Relaxed structures from a DFT study of Mo on Bi's site in Bi2Se3 (R-3m)

They can include metastable forms and reference structures, such as a clean host or a free molecule. Learned potentials proposed many of the starting structures, and made any amorphous part.

A periodic cell (Bi19MoSe30, charge +3), relaxed in r2SCAN+rVV10 with forces of up to 0.17 eV/Å left:
50
Lattice="-10.3616 3.5894 0 -4.1447 -4.7858 -9.76 -6.217 -5.9823 9.76" pbc="T T T"
Se -4.182 -4.793 -9.718
Bi -12.399 -2.362 -7.768
Bi -8.28 -2.444 -7.806
Se -14.519 -3.552 -6.275
Se -10.352 -3.649 -6.259
Se -6.212 -3.636 -6.263
Se -12.391 0.041 -6.237
Se -16.604 -4.785 -3.516
Se -12.451 -4.776 -3.46
Se -8.261 -4.8 -3.469
Se -14.494 -1.218 -3.476
Se -6.205 -1.2 -3.478
Se -10.339 -1.241 -3.434
Bi -14.51 -5.989 -1.95
Bi -18.645 -5.947 -1.958
Bi -10.359 1.231 -1.953
Bi -10.351 -6.002 -1.921
Bi -6.221 -5.999 -1.924
Bi -12.47 -2.402 -1.912
Bi -8.308 -2.407 -1.934
Bi -4.152 -2.403 -1.924
Se -8.305 -7.201 0.013
Se -16.584 -7.137 0.041
Se -12.447 -7.138 0.031
Se -10.31 -3.61 0.048
Se -4.172 0.01 -0.014
Se -8.284 -0.021 0.082
Se -5.979 -3.739 0.192
Se -14.504 -3.334 0.203
Se -12.669 -0.122 0.179
Bi -16.557 -4.837 1.892
Bi -12.483 -4.833 1.914
Bi -8.342 -4.741 1.891
Mo -14.528 -1.178 1.887
Bi -6.27 -1.197 1.887
Bi -2.001 -1.176 1.866
Bi -10.378 -1.137 1.914
Bi -10.344 -8.366 1.983
Se -5.917 -5.817 3.232
Se -4.137 -2.742 3.229
Se -12.727 -2.227 3.239
Se -14.503 -5.993 3.492
Se -10.363 -5.928 3.497
Se -8.341 -2.362 3.458
Se -8.28 -7.191 6.281
Se -14.568 -3.615 6.255
Se -6.231 -3.603 6.256
Se -10.394 -3.539 6.258
Bi -12.427 -4.796 7.804
Bi -8.302 -4.776 7.827

A periodic cell (Bi19MoSe30, charge +1, atomic moments summing to 1.9 μB), relaxed in r2SCAN+rVV10 with forces of up to 0.16 eV/Å left:
50
Lattice="-10.3616 3.5894 0 -4.1447 -4.7858 -9.76 -6.217 -5.9823 9.76" pbc="T T T"
Se -4.161 -4.787 -9.749
Bi -12.408 -2.382 -7.787
Bi -8.286 -2.405 -7.8
Se -14.508 -3.576 -6.266
Se -6.232 -3.606 -6.252
Se -10.339 -3.61 -6.249
Se -12.411 0.032 -6.242
Se -16.593 -4.804 -3.492
Se -12.459 -4.798 -3.463
Se -8.286 -4.807 -3.469
Se -14.497 -1.218 -3.478
Se -10.323 -1.229 -3.454
Se -6.207 -1.192 -3.474
Bi -18.667 -5.971 -1.919
Bi -14.531 -6.003 -1.942
Bi -10.368 -6.003 -1.91
Bi -6.228 -6.005 -1.928
Bi -12.456 -2.412 -1.922
Bi -8.305 -2.397 -1.932
Bi -4.141 -2.384 -1.943
Bi -10.341 1.22 -1.934
Se -16.592 -7.169 0.018
Se -12.437 -7.172 0.017
Se -8.3 -7.197 0.006
Se -10.321 -3.597 0.029
Se -8.32 -0.012 0.03
Se -4.173 0.001 -0.001
Se -6.019 -3.703 0.131
Se -14.491 -3.408 0.13
Se -12.641 -0.096 0.125
Mo -14.509 -1.213 1.721
Bi -16.559 -4.771 1.935
Bi -12.46 -4.769 1.936
Bi -8.294 -4.753 1.911
Bi -10.379 -1.157 1.912
Bi -6.183 -1.237 1.942
Bi -2.092 -1.234 1.946
Bi -10.363 -8.376 1.973
Se -5.941 -5.805 3.241
Se -12.703 -2.218 3.244
Se -4.148 -2.683 3.294
Se -14.494 -5.965 3.503
Se -10.325 -5.931 3.497
Se -8.342 -2.373 3.466
Se -8.284 -7.184 6.279
Se -14.559 -3.614 6.262
Se -10.403 -3.557 6.274
Se -6.24 -3.601 6.277
Bi -12.441 -4.778 7.849
Bi -8.289 -4.771 7.858

A periodic cell (Bi19MoSe30, charge -1), relaxed in r2SCAN+rVV10 with forces of up to 0.17 eV/Å left:
50
Lattice="-10.3616 3.5894 0 -4.1447 -4.7858 -9.76 -6.217 -5.9823 9.76" pbc="T T T"
Se -4.155 -4.79 -9.747
Bi -12.421 -2.402 -7.819
Bi -8.297 -2.397 -7.821
Se -14.529 -3.593 -6.297
Se -10.353 -3.604 -6.253
Se -6.242 -3.62 -6.273
Se -12.398 0.026 -6.269
Se -16.585 -4.822 -3.472
Se -12.457 -4.815 -3.462
Se -8.286 -4.829 -3.47
Se -14.522 -1.2 -3.486
Se -10.31 -1.216 -3.455
Se -6.229 -1.212 -3.466
Bi -14.532 -6.024 -1.955
Bi -18.69 -5.988 -1.913
Bi -10.378 -6.007 -1.92
Bi -6.228 -5.988 -1.913
Bi -12.465 -2.404 -1.925
Bi -8.297 -2.398 -1.922
Bi -4.146 -2.394 -1.922
Bi -10.342 1.208 -1.928
Se -16.587 -7.186 0.013
Se -12.431 -7.191 0.018
Se -8.307 -7.198 -0.008
Se -10.346 -3.614 -0.008
Se -8.311 -0.029 0.005
Se -4.196 0.001 -0.007
Se -6.035 -3.7 0.117
Se -14.463 -3.375 0.141
Se -12.647 -0.11 0.108
Mo -14.535 -1.21 1.735
Bi -10.365 -8.379 1.948
Bi -16.564 -4.764 1.93
Bi -12.45 -4.752 1.915
Bi -8.279 -4.779 1.931
Bi -10.434 -1.214 1.905
Bi -6.206 -1.229 1.947
Bi -2.108 -1.235 1.924
Se -5.916 -5.791 3.242
Se -4.169 -2.713 3.234
Se -12.767 -2.191 3.256
Se -14.5 -5.954 3.484
Se -10.333 -5.954 3.489
Se -8.356 -2.397 3.464
Se -14.569 -3.611 6.246
Se -8.281 -7.212 6.282
Se -10.394 -3.576 6.274
Se -6.241 -3.626 6.265
Bi -12.48 -4.786 7.853
Bi -8.306 -4.783 7.851

A periodic cell (Bi19MoSe30, charge -1, atomic moments summing to 2 μB), relaxed in r2SCAN+rVV10 with forces of up to 0.16 eV/Å left:
50
Lattice="-10.3616 3.5894 0 -4.1447 -4.7858 -9.76 -6.217 -5.9823 9.76" pbc="T T T"
Se -4.161 -4.782 -9.738
Bi -12.42 -2.396 -7.8
Bi -8.286 -2.401 -7.818
Se -14.525 -3.589 -6.285
Se -10.347 -3.622 -6.275
Se -6.235 -3.614 -6.273
Se -12.401 0.036 -6.271
Se -16.593 -4.82 -3.469
Se -12.453 -4.804 -3.455
Se -8.293 -4.805 -3.455
Se -14.504 -1.211 -3.475
Se -6.218 -1.189 -3.46
Se -10.314 -1.211 -3.442
Bi -18.675 -5.978 -1.899
Bi -14.527 -5.997 -1.925
Bi -10.371 -5.988 -1.898
Bi -6.222 -5.994 -1.927
Bi -12.439 -2.402 -1.918
Bi -8.292 -2.385 -1.917
Bi -4.138 -2.384 -1.938
Bi -10.35 1.221 -1.91
Se -16.587 -7.169 0.023
Se -12.436 -7.177 0.024
Se -8.299 -7.194 0.005
Se -10.346 -3.587 -0.002
Se -8.304 -0.003 0.012
Se -4.172 -0.005 0.002
Se -6.063 -3.683 0.076
Se -14.486 -3.411 0.092
Se -12.589 -0.085 0.085
Mo -14.51 -1.192 1.667
Bi -8.246 -4.784 1.939
Bi -16.545 -4.737 1.941
Bi -12.448 -4.74 1.93
Bi -6.205 -1.253 1.931
Bi -10.416 -1.21 1.931
Bi -2.099 -1.246 1.932
Bi -10.364 -8.363 1.968
Se -5.953 -5.812 3.277
Se -4.162 -2.691 3.27
Se -12.698 -2.238 3.27
Se -14.49 -5.963 3.478
Se -10.343 -5.937 3.497
Se -8.321 -2.4 3.479
Se -8.263 -7.171 6.283
Se -14.559 -3.616 6.292
Se -10.397 -3.55 6.303
Se -6.23 -3.6 6.299
Bi -12.462 -4.783 7.882
Bi -8.294 -4.769 7.861

A periodic cell (Bi19MoSe30, charge -3), relaxed in r2SCAN+rVV10 with forces of up to 0.13 eV/Å left:
50
Lattice="-10.3616 3.5894 0 -4.1447 -4.7858 -9.76 -6.217 -5.9823 9.76" pbc="T T T"
Bi -12.374 -2.436 -7.875
Bi -8.267 -2.351 -7.82
Se -10.341 -3.658 -6.346
Se -14.461 -3.558 -6.325
Se -6.242 -3.616 -6.3
Se -12.444 -0.047 -6.291
Se -8.481 -4.734 -3.556
Se -12.483 -4.803 -3.465
Se -14.459 -1.181 -3.504
Se -16.588 -4.799 -3.425
Se -6.239 -1.28 -3.448
Se -10.327 -1.24 -3.413
Bi -6.249 -5.935 -2.031
Bi -18.68 -5.986 -1.875
Bi -14.504 -6.042 -1.938
Bi -10.392 -5.969 -1.898
Bi -8.348 -2.481 -1.891
Bi -12.446 -2.445 -1.872
Bi -4.126 -2.435 -1.887
Bi -10.368 1.173 -1.876
Se -14.75 -3.432 -0.191
Se -8.326 -7.17 -0.057
Se -16.561 -7.221 -0.036
Se -12.447 -7.164 -0.002
Se -10.413 -3.61 0.011
Se -8.214 -0.047 -0.004
Se -4.144 -0.014 0.001
Se -10.35 3.577 -0.013
Se -12.562 -0.18 0.138
Se -5.897 -3.825 0.159
Mo -14.344 -1.554 1.754
Bi -6.121 -1.376 1.887
Bi -2.085 -1.275 1.875
Bi -10.378 -8.267 1.992
Bi -8.259 -4.88 2.022
Bi -16.637 -4.846 1.985
Bi -10.282 -1.191 1.98
Bi -12.894 -3.995 2.087
Se -5.886 -5.933 3.217
Se -4.084 -2.824 3.164
Se -14.614 -5.986 3.517
Se -8.243 -2.434 3.5
Se -10.206 -6.042 3.564
Se -12.489 -1.852 3.603
Se -8.218 -7.227 6.335
Se -14.561 -3.652 6.308
Se -10.338 -3.611 6.284
Se -6.218 -3.611 6.32
Bi -12.462 -4.84 7.821
Bi -8.275 -4.76 7.908

A periodic cell (Bi19MoSe30, charge -3, atomic moments summing to 2 μB), relaxed in r2SCAN+rVV10:
50
Lattice="-10.3616 3.5894 0 -4.1447 -4.7858 -9.76 -6.217 -5.9823 9.76" pbc="T T T"
Se -4.171 -4.779 -9.727
Bi -12.428 -2.406 -7.815
Bi -8.28 -2.409 -7.84
Se -14.529 -3.592 -6.304
Se -10.343 -3.628 -6.311
Se -6.238 -3.622 -6.303
Se -12.401 0.029 -6.3
Se -14.502 -1.218 -3.455
Se -16.606 -4.823 -3.432
Se -12.449 -4.809 -3.433
Se -8.287 -4.816 -3.436
Se -10.307 -1.209 -3.419
Se -6.217 -1.174 -3.446
Bi -18.684 -5.966 -1.878
Bi -14.529 -5.982 -1.903
Bi -10.368 -5.97 -1.883
Bi -6.221 -5.983 -1.916
Bi -12.429 -2.397 -1.915
Bi -8.284 -2.38 -1.921
Bi -4.14 -2.384 -1.944
Bi -10.366 1.233 -1.892
Se -16.591 -7.165 0.025
Se -12.435 -7.17 0.021
Se -8.298 -7.185 0.01
Se -10.333 -3.59 -0.004
Se -8.315 -0.014 0.01
Se -4.167 -0.011 -0.003
Se -6.054 -3.679 0.058
Se -14.479 -3.416 0.094
Se -12.6 -0.089 0.08
Mo -14.517 -1.187 1.656
Bi -12.429 -4.753 1.92
Bi -16.532 -4.743 1.943
Bi -6.216 -1.253 1.913
Bi -2.098 -1.26 1.916
Bi -10.415 -1.225 1.942
Bi -10.361 -8.375 1.963
Bi -8.232 -4.786 1.952
Se -4.182 -2.674 3.236
Se -12.715 -2.249 3.231
Se -5.935 -5.823 3.26
Se -14.48 -5.97 3.454
Se -10.335 -5.93 3.474
Se -8.323 -2.39 3.467
Se -8.249 -7.159 6.299
Se -14.574 -3.62 6.325
Se -6.223 -3.597 6.326
Se -10.403 -3.544 6.345
Bi -12.482 -4.778 7.904
Bi -8.298 -4.758 7.857

A periodic cell (Bi19MoSe30, atomic moments summing to 2.7 μB), relaxed in r2SCAN+rVV10 with forces of up to 0.16 eV/Å left:
50
Lattice="-10.3616 3.5894 0 -4.1447 -4.7858 -9.76 -6.217 -5.9823 9.76" pbc="T T T"
Se -4.154 -4.783 -9.75
Bi -12.419 -2.394 -7.797
Bi -8.29 -2.402 -7.81
Se -14.518 -3.583 -6.269
Se -10.345 -3.609 -6.258
Se -6.237 -3.607 -6.26
Se -12.416 0.032 -6.251
Se -16.589 -4.807 -3.489
Se -12.457 -4.798 -3.464
Se -8.296 -4.797 -3.466
Se -14.511 -1.212 -3.488
Se -10.328 -1.217 -3.454
Se -6.231 -1.199 -3.468
Bi -18.667 -5.969 -1.912
Bi -14.526 -6.001 -1.941
Bi -10.368 -5.991 -1.902
Bi -6.221 -5.991 -1.928
Bi -12.445 -2.404 -1.911
Bi -8.304 -2.387 -1.918
Bi -4.138 -2.387 -1.942
Bi -10.346 1.219 -1.921
Se -16.589 -7.173 0.015
Se -12.44 -7.179 0.014
Se -8.303 -7.197 0.004
Se -10.353 -3.588 0.006
Se -8.299 0.002 0.012
Se -4.16 0.002 -0.004
Se -6.062 -3.677 0.094
Se -14.498 -3.417 0.103
Se -12.586 -0.079 0.095
Mo -14.503 -1.196 1.679
Bi -8.247 -4.787 1.948
Bi -16.555 -4.743 1.95
Bi -12.447 -4.746 1.944
Bi -10.408 -1.205 1.939
Bi -6.201 -1.246 1.935
Bi -2.094 -1.242 1.934
Bi -10.368 -8.363 1.973
Se -5.957 -5.829 3.28
Se -4.147 -2.679 3.272
Se -12.688 -2.245 3.282
Se -14.498 -5.963 3.491
Se -10.346 -5.947 3.514
Se -8.306 -2.401 3.491
Se -8.263 -7.176 6.271
Se -14.553 -3.612 6.282
Se -10.395 -3.555 6.279
Se -6.224 -3.593 6.28
Bi -8.29 -4.769 7.848
Bi -12.46 -4.787 7.866

A periodic cell (Bi19MoSe30, charge +2, atomic moments summing to 1 μB), relaxed in r2SCAN+rVV10 with forces of up to 0.14 eV/Å left:
50
Lattice="-10.3616 3.5894 0 -4.1447 -4.7858 -9.76 -6.217 -5.9823 9.76" pbc="T T T"
Se -4.175 -4.793 -9.736
Bi -12.397 -2.371 -7.784
Bi -8.284 -2.429 -7.804
Se -14.5 -3.557 -6.267
Se -6.217 -3.622 -6.258
Se -10.348 -3.622 -6.245
Se -12.401 0.041 -6.247
Se -16.597 -4.79 -3.499
Se -12.457 -4.786 -3.462
Se -8.281 -4.802 -3.477
Se -14.496 -1.213 -3.474
Se -10.324 -1.235 -3.451
Se -6.206 -1.203 -3.472
Bi -18.655 -5.958 -1.947
Bi -14.515 -5.996 -1.939
Bi -10.361 -6.004 -1.923
Bi -6.232 -5.995 -1.92
Bi -12.46 -2.402 -1.923
Bi -8.306 -2.405 -1.937
Bi -4.147 -2.396 -1.92
Bi -10.351 1.223 -1.942
Se -16.585 -7.153 0.029
Se -12.443 -7.155 0.015
Se -8.304 -7.201 0.006
Se -10.314 -3.612 0.046
Se -4.167 0.014 -0.007
Se -8.31 -0.02 0.055
Se -6.001 -3.716 0.17
Se -14.501 -3.36 0.153
Se -12.65 -0.114 0.155
Mo -14.523 -1.201 1.837
Bi -16.552 -4.812 1.903
Bi -12.478 -4.801 1.922
Bi -8.322 -4.742 1.896
Bi -6.241 -1.216 1.925
Bi -2.03 -1.207 1.909
Bi -10.38 -1.144 1.913
Bi -10.355 -8.368 1.971
Se -5.921 -5.816 3.248
Se -4.141 -2.705 3.238
Se -12.714 -2.223 3.256
Se -14.505 -5.979 3.503
Se -10.353 -5.929 3.493
Se -8.346 -2.369 3.471
Se -8.283 -7.199 6.279
Se -14.563 -3.616 6.255
Se -6.23 -3.602 6.257
Se -10.399 -3.548 6.268
Bi -12.435 -4.79 7.821
Bi -8.294 -4.781 7.836

A periodic cell (Bi19MoSe30, charge +3), relaxed in r2SCAN+rVV10 with forces of up to 0.17 eV/Å left:
50
Lattice="-10.3616 3.5894 0 -4.1447 -4.7858 -9.76 -6.217 -5.9823 9.76" pbc="T T T"
Se -4.186 -4.793 -9.679
Bi -8.28 -2.443 -7.766
Bi -12.414 -2.38 -7.726
Se -10.359 -3.659 -6.216
Se -14.529 -3.558 -6.232
Se -6.217 -3.625 -6.218
Se -12.401 0.029 -6.201
Se -16.612 -4.782 -3.477
Se -12.46 -4.779 -3.415
Se -8.267 -4.808 -3.427
Se -14.495 -1.223 -3.431
Se -10.341 -1.247 -3.387
Se -6.211 -1.197 -3.442
Bi -18.656 -5.955 -1.918
Bi -14.515 -5.994 -1.911
Bi -10.363 -6.007 -1.882
Bi -6.229 -6.015 -1.887
Bi -12.474 -2.394 -1.864
Bi -8.313 -2.405 -1.9
Bi -4.136 -2.4 -1.881
Bi -10.376 1.223 -1.878
Se -4.176 0.005 0.03
Se -8.31 -7.2 0.053
Se -16.593 -7.132 0.094
Se -12.458 -7.145 0.068
Se -10.317 -3.623 0.096
Se -8.28 -0.025 0.123
Se -12.619 -0.087 0.174
Se -5.957 -3.768 0.267
Se -14.524 -3.313 0.267
Bi -16.575 -4.87 1.918
Bi -8.374 -4.732 1.939
Mo -14.602 -1.196 1.942
Bi -2.015 -1.182 1.901
Bi -10.403 -1.138 1.95
Bi -10.359 -8.367 2.026
Bi -12.506 -4.812 1.969
Bi -6.271 -1.209 1.953
Se -5.929 -5.822 3.294
Se -4.134 -2.748 3.278
Se -12.736 -2.229 3.282
Se -14.521 -5.997 3.536
Se -10.378 -5.917 3.537
Se -8.348 -2.368 3.508
Se -8.284 -7.197 6.328
Se -14.574 -3.616 6.302
Se -6.238 -3.611 6.299
Se -10.403 -3.537 6.299
Bi -12.445 -4.802 7.835
Bi -8.311 -4.772 7.881

A periodic cell (Bi37MoSe57, charge +3), relaxed in r2SCAN+rVV10:
95
Lattice="-4.1447 9.5717 -9.76 -14.5063 3.5894 0 -4.1447 11.9646 9.76" pbc="T T T"
Bi -12.464 11.948 -7.822
Bi -8.299 11.923 -7.813
Bi -16.586 11.96 -7.832
Se -4.148 7.182 -6.272
Se -6.217 10.75 -6.267
Se -14.524 10.753 -6.275
Se -10.379 10.753 -6.264
Se -8.295 14.341 -6.3
Se -16.577 14.354 -6.273
Se -12.405 14.369 -6.293
Se -10.372 5.985 -3.509
Se -6.219 6.007 -3.488
Se -16.586 9.584 -3.493
Se -12.429 9.563 -3.499
Se -8.275 9.564 -3.486
Se -4.143 9.563 -3.508
Se -14.505 13.146 -3.492
Se -10.319 13.13 -3.47
Se -6.213 13.14 -3.493
Se -16.589 16.736 -3.503
Se -12.464 16.726 -3.482
Se -8.325 16.762 -3.53
Bi -4.154 4.787 -1.963
Bi -16.595 11.961 -1.952
Bi -8.297 11.962 -1.962
Bi -18.654 15.548 -1.959
Bi -14.517 15.556 -1.963
Bi -10.351 15.588 -1.954
Bi -6.212 15.572 -1.956
Bi -16.614 19.169 -1.955
Bi -12.427 19.187 -1.95
Bi -8.277 19.156 -1.952
Bi -8.319 4.796 -1.939
Bi -10.366 8.349 -1.934
Bi -14.496 8.372 -1.949
Bi -6.221 8.372 -1.949
Bi -12.456 11.936 -1.937
Se -10.367 3.596 -0.01
Se -6.219 3.634 0.031
Se -2.086 3.623 0.019
Se -12.439 7.175 -0.008
Se -8.289 7.191 0.004
Se -14.498 10.758 -0.015
Se -10.336 10.756 0.04
Se -12.474 14.341 0.017
Se -8.281 14.327 0.031
Se -14.554 17.927 -0.004
Se -10.381 17.934 -0.022
Se -18.676 17.955 -0.042
Se -20.748 21.536 -0.03
Se -16.598 21.547 -0.028
Se -12.457 21.528 -0.015
Se -4.148 7.453 0.179
Se -5.979 10.63 0.189
Se -16.806 14.231 0.157
Bi -16.529 16.765 1.84
Bi -6.213 5.916 1.859
Bi -14.509 5.963 1.936
Bi -10.373 5.982 1.918
Bi -16.619 9.518 1.867
Bi -12.477 9.575 1.932
Bi -8.349 9.612 1.871
Mo -4.186 9.575 1.856
Bi -14.497 13.218 1.858
Bi -6.289 13.171 1.863
Bi -12.415 16.781 1.943
Bi -8.302 16.77 1.932
Bi -18.666 20.329 1.905
Bi -14.513 20.347 1.936
Bi -10.364 20.34 1.932
Bi -10.404 13.185 1.964
Se -5.934 8.544 3.196
Se -16.881 12.138 3.18
Se -18.653 15.222 3.18
Se -14.525 15.569 3.448
Se -16.602 19.102 3.449
Se -14.56 8.389 3.47
Se -10.342 8.401 3.469
Se -12.506 11.988 3.475
Se -8.307 11.982 3.468
Se -6.227 15.516 3.453
Se -10.374 15.582 3.504
Se -12.445 19.158 3.491
Se -14.538 10.782 6.236
Se -6.234 10.781 6.233
Se -16.612 14.357 6.22
Se -18.668 17.935 6.246
Se -10.372 10.798 6.255
Se -12.446 14.378 6.26
Se -8.303 14.419 6.283
Bi -14.525 13.18 7.801
Bi -10.393 13.158 7.816
Bi -6.203 13.159 7.806
Bi -16.589 16.752 7.803
Se -4.164 11.974 9.74

A periodic cell (Bi37MoSe57, charge +1, atomic moments summing to 1.9 μB), relaxed in r2SCAN+rVV10:
95
Lattice="-4.1447 9.5717 -9.76 -14.5063 3.5894 0 -4.1447 11.9646 9.76" pbc="T T T"
Bi -16.577 11.962 -7.817
Bi -12.436 11.971 -7.809
Bi -8.293 11.952 -7.813
Se -4.14 7.174 -6.265
Se -14.509 10.761 -6.265
Se -10.365 10.756 -6.263
Se -6.214 10.76 -6.262
Se -16.569 14.361 -6.264
Se -12.409 14.376 -6.258
Se -8.284 14.357 -6.265
Se -10.358 5.98 -3.488
Se -6.206 5.984 -3.478
Se -16.581 9.568 -3.483
Se -12.426 9.565 -3.484
Se -8.275 9.571 -3.474
Se -4.132 9.565 -3.492
Se -10.308 13.132 -3.457
Se -14.487 13.155 -3.477
Se -6.209 13.151 -3.479
Se -16.567 16.742 -3.486
Se -12.452 16.728 -3.467
Se -8.305 16.761 -3.502
Bi -12.431 4.781 -1.936
Bi -8.294 4.787 -1.92
Bi -4.141 4.776 -1.935
Bi -14.495 8.363 -1.933
Bi -10.355 8.362 -1.919
Bi -6.21 8.368 -1.936
Bi -12.436 11.939 -1.911
Bi -16.571 11.954 -1.939
Bi -8.288 11.965 -1.934
Bi -18.642 15.557 -1.944
Bi -14.487 15.564 -1.944
Bi -10.331 15.561 -1.908
Bi -6.213 15.568 -1.93
Bi -16.584 19.157 -1.925
Bi -12.44 19.159 -1.917
Bi -8.289 19.153 -1.938
Se -0.005 0.007 0.003
Se -10.357 3.594 0.009
Se -6.211 3.607 0.017
Se -2.071 3.601 0.013
Se -12.431 7.178 0.007
Se -8.281 7.184 0.003
Se -14.49 10.757 -0.007
Se -10.333 10.758 0.025
Se -12.449 14.346 0.016
Se -8.295 14.346 0.013
Se -18.664 17.948 -0.011
Se -14.523 17.939 -0.004
Se -10.365 17.936 0.003
Se -20.732 21.533 -0.001
Se -16.582 21.54 -0.002
Se -12.443 21.527 0.008
Se -4.135 7.38 0.133
Se -6.007 10.652 0.142
Se -16.772 14.246 0.134
Mo -4.151 9.557 1.751
Bi -14.508 5.985 1.948
Bi -10.351 5.984 1.939
Bi -6.192 5.994 1.924
Bi -16.609 9.577 1.92
Bi -12.448 9.574 1.946
Bi -8.276 9.593 1.925
Bi -6.208 13.122 1.931
Bi -14.521 13.19 1.911
Bi -16.595 16.718 1.924
Bi -8.284 16.742 1.943
Bi -12.434 16.76 1.945
Bi -18.659 20.323 1.94
Bi -14.522 20.324 1.943
Bi -10.359 20.336 1.941
Bi -10.373 13.169 1.956
Se -5.964 8.524 3.246
Se -16.83 12.114 3.228
Se -18.653 15.275 3.26
Se -14.524 8.394 3.497
Se -10.33 8.394 3.492
Se -12.481 11.981 3.491
Se -8.293 11.967 3.501
Se -6.209 15.52 3.493
Se -14.517 15.551 3.49
Se -10.367 15.563 3.503
Se -16.6 19.111 3.494
Se -12.437 19.145 3.498
Se -14.525 10.778 6.264
Se -10.367 10.784 6.278
Se -6.227 10.771 6.268
Se -16.591 14.354 6.255
Se -12.437 14.361 6.278
Se -8.29 14.403 6.297
Se -18.651 17.924 6.267
Bi -14.516 13.169 7.823
Bi -10.377 13.168 7.848
Bi -6.203 13.157 7.841

A periodic cell (Bi37MoSe57, atomic moments summing to 2.7 μB), relaxed in r2SCAN+rVV10:
95
Lattice="-4.1447 9.5717 -9.76 -14.5063 3.5894 0 -4.1447 11.9646 9.76" pbc="T T T"
Bi -16.579 11.965 -7.82
Bi -12.432 11.981 -7.817
Bi -8.292 11.972 -7.821
Se -4.144 7.174 -6.27
Se -14.507 10.77 -6.269
Se -10.363 10.764 -6.271
Se -6.22 10.767 -6.269
Se -16.578 14.361 -6.266
Se -12.415 14.383 -6.258
Se -8.284 14.372 -6.266
Se -10.355 5.984 -3.485
Se -6.204 5.985 -3.477
Se -16.579 9.571 -3.483
Se -12.427 9.57 -3.481
Se -8.278 9.575 -3.477
Se -4.136 9.573 -3.493
Se -10.315 13.137 -3.463
Se -14.492 13.165 -3.476
Se -6.217 13.156 -3.481
Se -16.567 16.747 -3.484
Se -12.449 16.733 -3.47
Se -8.3 16.756 -3.489
Bi -12.429 4.783 -1.934
Bi -8.287 4.79 -1.919
Bi -4.137 4.783 -1.931
Bi -14.496 8.365 -1.93
Bi -10.356 8.373 -1.919
Bi -6.205 8.379 -1.931
Bi -12.422 11.947 -1.899
Bi -16.565 11.964 -1.939
Bi -8.286 11.967 -1.932
Bi -18.644 15.561 -1.937
Bi -14.486 15.562 -1.94
Bi -10.345 15.554 -1.898
Bi -6.221 15.567 -1.929
Bi -8.292 19.15 -1.94
Bi -16.581 19.156 -1.932
Bi -12.44 19.158 -1.923
Se -0.005 0.009 0.004
Se -10.357 3.592 0.006
Se -6.212 3.599 0.005
Se -2.071 3.594 0.003
Se -12.431 7.178 0.003
Se -8.284 7.183 0.001
Se -14.493 10.758 -0.009
Se -10.35 10.768 0.006
Se -8.293 14.349 0.006
Se -12.435 14.354 0.003
Se -14.515 17.947 -0.006
Se -10.361 17.94 0.005
Se -18.653 17.953 -0.011
Se -20.73 21.537 0
Se -16.578 21.544 0
Se -12.441 21.532 0.008
Se -4.136 7.361 0.11
Se -6.056 10.679 0.109
Se -16.729 14.267 0.105
Mo -4.145 9.571 1.685
Bi -14.512 5.996 1.944
Bi -10.352 5.988 1.948
Bi -6.19 6.028 1.937
Bi -16.598 9.61 1.937
Bi -8.241 9.57 1.942
Bi -6.192 13.117 1.933
Bi -14.551 13.157 1.934
Bi -10.376 13.151 1.948
Bi -16.607 16.712 1.926
Bi -12.447 16.743 1.933
Bi -8.285 16.736 1.938
Bi -18.658 20.327 1.94
Bi -14.524 20.323 1.94
Bi -10.364 20.335 1.937
Bi -12.427 9.571 1.953
Se -5.979 8.513 3.274
Se -16.811 12.101 3.265
Se -18.648 15.284 3.264
Se -14.512 8.399 3.499
Se -10.333 8.374 3.502
Se -12.461 11.961 3.501
Se -8.279 11.965 3.494
Se -14.524 15.546 3.486
Se -6.204 15.532 3.493
Se -10.37 15.554 3.491
Se -16.601 19.119 3.494
Se -12.439 19.139 3.49
Se -14.521 10.779 6.265
Se -10.359 10.784 6.276
Se -6.223 10.773 6.271
Se -16.584 14.359 6.261
Se -12.435 14.362 6.277
Se -8.287 14.406 6.296
Se -18.648 17.927 6.267
Bi -14.516 13.17 7.825
Bi -6.203 13.164 7.846
Bi -10.374 13.175 7.851
